{"formula": "tetragonal Ba2CoPtN", "sg": "P4/mmm, tetragonal", "case": "keeping the Ca2CoPtN lattice", "xc": "DFT-r2SCAN", "remark": "doubtful", "largest spin moment on one atom [μB]": 0.130}
{"formula": "monoclinic FeTaNbO6", "sg": "Cm, monoclinic", "case": "moments aligned in the same direction", "xc": "DFT (LDA)", "largest spin moment on one atom [μB]": 3.514}
{"formula": "triclinic RbCrSnSe4", "sg": "P1, triclinic", "case": "ordered, space group P1, 67% unlike pairs", "xc": "LDA+U", "largest spin moment on one atom [μB]": 3.325}
{"formula": "rhombohedral InFeB2O6", "sg": "R-3, rhombohedral", "case": "120° spin-spiral state", "xc": "DFT-PBEsol", "largest spin moment on one atom [μB]": 4.002, "energy relative to the parallel start [meV per Fe atom]": -44.31}
{"formula": "Sr2CoB2O6", "sg": "C2/m", "case": "-1.5% biaxial strain in the (001) plane", "xc": "BEEF-vdW", "largest spin moment on one atom [μB]": 2.613}
{"formula": "trigonal CeAg3As2", "sg": "P-3m1, trigonal", "case": "keeping the CeAg3Sb2 lattice", "xc": "DFT-HSE06", "largest spin moment on one atom [μB]": 0.991}
{"formula": "orthorhombic NiVO4", "sg": "Imma, orthorhombic", "case": "-1.2% (001) biaxial strain", "xc": "DFT-HSE06", "largest spin moment on one atom [μB]": 0.898}
{"formula": "MnZnF4", "sg": "Pnc2", "xc": "SOGGA11", "remark": "not the ground state", "largest spin moment on one atom [μB]": 4.649}
{"formula": "trigonal RbCrSe2O8", "sg": "P-3, trigonal", "case": "keeping the RbCrS2O8 lattice", "xc": "vdW-DF2", "largest spin moment on one atom [μB]": 2.701}
{"formula": "Mn2NiZnC", "sg": "P4/mmm", "case": "spins 120° spiral", "xc": "DFT (LDA)", "largest spin moment on one atom [μB]": 1.793}
{"formula": "rhombohedral BiVCl6", "sg": "R-3, rhombohedral", "xc": "DFT-r2SCAN", "largest spin moment on one atom [μB]": 1.861}
{"formula": "orthorhombic SnVF5", "sg": "Immm, orthorhombic", "case": "AFM stacking of FM (110) layers", "xc": "DFT-HSE06", "largest spin moment on one atom [μB]": 1.637}
{"formula": "trigonal TlNiInF6", "sg": "P312, trigonal", "case": "keeping the TlNiGaF6 lattice", "xc": "TPSS", "largest spin moment on one atom [μB]": 1.684}
{"formula": "α-oxygen (O)", "case": "-1% strain applied along the [010] axis", "xc": "BEEF-vdW", "largest spin moment on one atom [μB]": 0.821, "energy relative to the unstrained cell [meV/atom]": 0.177, "uniaxial stress, positive in tension [GPa]": -0.094}
{"formula": "triclinic Ca2AlCrF10", "sg": "P-1, triclinic", "xc": "DFT-r2SCAN", "largest spin moment on one atom [μB]": 2.838}
{"formula": "Cu2CoCrO4", "sg": "P-3m1", "case": "spins parallel", "xc": "DFT-r2SCAN", "largest spin moment on one atom [μB]": 2.425}
{"formula": "infinite-layer YNiO2", "sg": "P4/mmm", "xc": "PBEsol+U+SOC", "remark": "doubtful", "largest spin moment on one atom [μB]": 0.146}
{"formula": "orthorhombic Cd3MnS3Se", "sg": "Amm2, orthorhombic", "case": "+1% (001) biaxial strain", "xc": "TASK", "largest spin moment on one atom [μB]": 4.447}
{"formula": "orthorhombic Ta2Ir5Fe", "sg": "Amm2, orthorhombic", "xc": "DFT-PBEsol", "remark": "doubtful", "largest spin moment on one atom [μB]": 0.793}
{"formula": "rhombohedral LiLa2FeO6", "sg": "R-3, rhombohedral", "xc": "PBEsol+SOC", "remark": "not the ground state", "largest spin moment on one atom [μB]": 2.279, "largest orbital moment on one atom, in size [μB]": 0.001}
{"formula": "double perovskite La2CoPtO6", "case": "magnetic ordering: ferromagnetic", "xc": "DFT-PBEsol", "largest spin moment on one atom [μB]": 2.382, "experiment": "La2CoPtO6 (monoclinic double perovskite, P21/c): ordered moment 2.8 μB (for Co, 12 K, neutron powder diffraction)"}
{"formula": "rhombohedral NiMoF6", "sg": "R-3, rhombohedral", "case": "+2.4% strain applied along the [0001] axis", "xc": "LDA+U", "largest spin moment on one atom [μB]": 1.696}
{"formula": "monoclinic C16H24Cl4CuN2", "sg": "C2, monoclinic", "xc": "HSE06+D3", "largest spin moment on one atom [μB]": 0.622}
{"formula": "tetragonal RbCuMnTe2", "sg": "I-4m2, tetragonal", "xc": "DFT-r2SCAN", "largest spin moment on one atom [μB]": 4.313}